DFT results

Calculations on Hf substituting for Zr in CaZrO3 (space group P3m1) (under +2% of biaxial strain in the (0001) plane (on the ordered crystal's own axes), 1 in 6) with DFT (PBEsol) (remark: doubtful: it includes the strain energy of another functional's geometry) yield a ΔE_sub of 0.09 eV. With PBE+D3(BJ), we obtain for a sheet of monoclinic WMoS₂Te₂ (space group Pm, #6) (1 ML) an energy of cleavage of 0.53 J m⁻². With WC, we obtain for Bi substituting for Ti in a sheet of HfZrTiSe6 (1 in 4) a calculated widest band gap in the vicinity of the Fermi level of 0.229 eV and a calculated energy of the lowest unoccupied state relative to the highest occupied state of 0.000 eV. With DFT (PBEsol), we obtain for a (10-10) film of ZnTe (approx. thickness 7 Å, O instead of the outermost Te) an E_vac − E_VBM of 5.42 eV. Calculations on the (112̄0) surface plane of rhombohedral GeSe (7.8 Å thick film) with DFT (PBE) yield an E_vac − E_VBM of 4.71 eV. When GeSe (orthorhombic layered, Pnma) is measured, the ionisation energy is 5.48 eV (XPS). Calculations on the neutral V_O defect (next to 2 Ti and 1 Zr) in tetragonal ZrTiO₄ (space group I4̄m2, #119) (-1% biaxial (001) strain, 30-atom supercell, elemental reference states) with DFT (PBEsol) yield a formation energy of 5.31 eV. With LAK, we obtain for the (112̄0) surface plane of rhombohedral MgCd₄Se₃Te₂ (space group R3m, #160) (4.4 Å thick film) an E_vac − E_VBM of 5.88 eV. Calculations on trigonal Si₄GeC₃ (space group P3m1, #156) with DFT-LDA (remark: doubtful: the cell and its end members may not have kept one structure) yield an energy of mixing ΔE_mix (reference states: SiC and SiGe, both in space group P63mc) of 245.3 meV/atom. With DFT (PBE), we obtain for monoclinic Sc₃Al₂N₅ (space group C2/m, #12) a heat of formation of -1.50 eV atom⁻¹. Calculations on the (100) surface plane of tetragonal CrNbO₄ (space group I4̄m2, #119) (7.7 Å thick film) with DFT (PBEsol) yield an E_vac − E_VBM of 4.84 eV. With DFT (PBE), we obtain for the neutral Ge_Si defect (4-fold site) in rhombohedral Si₂CGe (space group R3m, #160) (28-atom supercell, +0.5% in-plane biaxial strain, (0001)-oriented in the ordered crystal's frame, pure-element reservoirs) a formation energy of 0.58 eV. With DFT-LDA, we obtain for monoclinic MgZnCd₆S₃Se₅ (space group Cm, #8) a heat of formation of -0.68 eV atom⁻¹. With WC, we obtain for hR6-CaSi₂ a density of states within about 0.4 eV of the Fermi energy of 0.196 states/eV per atom. With DFT-LDA, we obtain for AuIn (space group Pm) a density of states within about 0.4 eV of the Fermi energy of 0.319 states/eV per atom. With DFT (PBE), we obtain for CuAu-ordered InGaSb₂ a bulk elastic modulus of 40 GPa. Calculations on MoNiAl4 (space group I4/mmm) with PW91 yield a calculated VBM–CBM gap of 0.00 eV. With vdW-DF-cx, we obtain for a sheet of monoclinic SnGeSe₄ (space group P2/m, #10) (1 ML) a heat of formation of -0.19 eV atom⁻¹. Calculations on monoclinic Cu₂InAlO₄ (space group C2/m, #12) with DFT (PBEsol) yield a mean atomic volume of 11.7 A^3/atom. Calculations on the (001) surface plane of rock-salt RbCl (16.7 Å thick film) with DFT (PBE) yield an E_vac − E_VBM of 6.01 eV. With DFT-LDA, we obtain for the neutral Na_As defect in tetragonal NaMnAs (space group P4/nmm, #129) (24-atom supercell, referenced to the pure elements) (remark: doubtful: it includes the strain energy of another functional's geometry) a formation energy of 4.18 eV. With rev-vdW-DF2, we obtain for a sheet of monoclinic Pt₂SSe₃ (space group Pm, #6) (1 ML) (remark: doubtful) a CBM depth below vacuum of 4.49 eV. With r²SCAN+D3(BJ), we obtain for a sheet of 2H-SnS2 (space group P-3m1) (4 layers) a ⟨d_NN⟩ of 2.569 Å, a thickness t measured between outermost atomic centres of 20.81 Å and an average layer spacing d_avg of 5.960 Å. With PBE0@PBE, we obtain for the (111) surface plane of vacancy-ordered double perovskite Cs₂SnI₆ (20.9 Å thick film) a CBM depth below vacuum of 4.96 eV. With HSE06 hybrid DFT, we obtain for zinc-blende SiGe (space group F4̄3m, #216) (remark: doubtful: it includes the strain energy of another functional's geometry) an enthalpy of mixing ΔH_mix with respect to pure Fd3̄m germanium and Fd3̄m silicon of 41.71 meV/atom. With DFT (PBEsol), we obtain for hexagonal MnB₂ (space group P6/mmm, #191) a density of states within about 0.4 eV of the Fermi energy of 0.268 states/eV per atom and a largest local magnetic moment (spin contribution) of 2.150 μB. When it is measured, the ordered moment is 2.6 μB (for Mn, by neutron diffraction). With DFT (PBE), we obtain for the (010) surface plane of monoclinic HfTiSi₂ (space group P2₁/m, #11) (3.7 Å thick film) a work function of 4.23 eV. With vdW-DF, we obtain for the neutral Fᵢ defect in rutile-type SiO₂ ((001) biaxial strain ε = +1.2%, 24-atom cell, Si-rich limit) (remark: doubtful: it includes the strain energy of another functional's geometry) a formation energy of 5.21 eV. With r2SCAN meta-GGA, we obtain for a sheet of TiSTe (biaxially strained in-plane by +1%) (remark: doubtful) a work function of 5.04 eV. With MACE-MPA-0 (machine-learned potential), we obtain for the (100) surface of GaAl4As5 (space group Imm2) (4.0 Å film) a surface energy σ of 0.61 J m⁻². With DFT (PBE), we obtain for the (110) surface plane of tetragonal LaB₅C (space group P4mm, #99) (8.8 Å thick film) a work function of 4.66 eV. With MACE-MPA-0+D3(BJ) (machine-learned potential), we obtain for the neutral V_Si defect in orthorhombic Mg₂SiO₄ (space group Pbam, #55) (28-atom supercell, referenced to the pure elements) a formation energy of 13.55 eV. With DFT (PBE), we obtain for the (101̄0) surface plane of wurtzite CdS (space group P6₃mc, #186) (14.5 Å thick film) a ⟨d_NN⟩ of 2.518 Å, a film thickness t from the outermost nuclear positions of 12.49 Å and a minimum interatomic distance of 2.431 Å.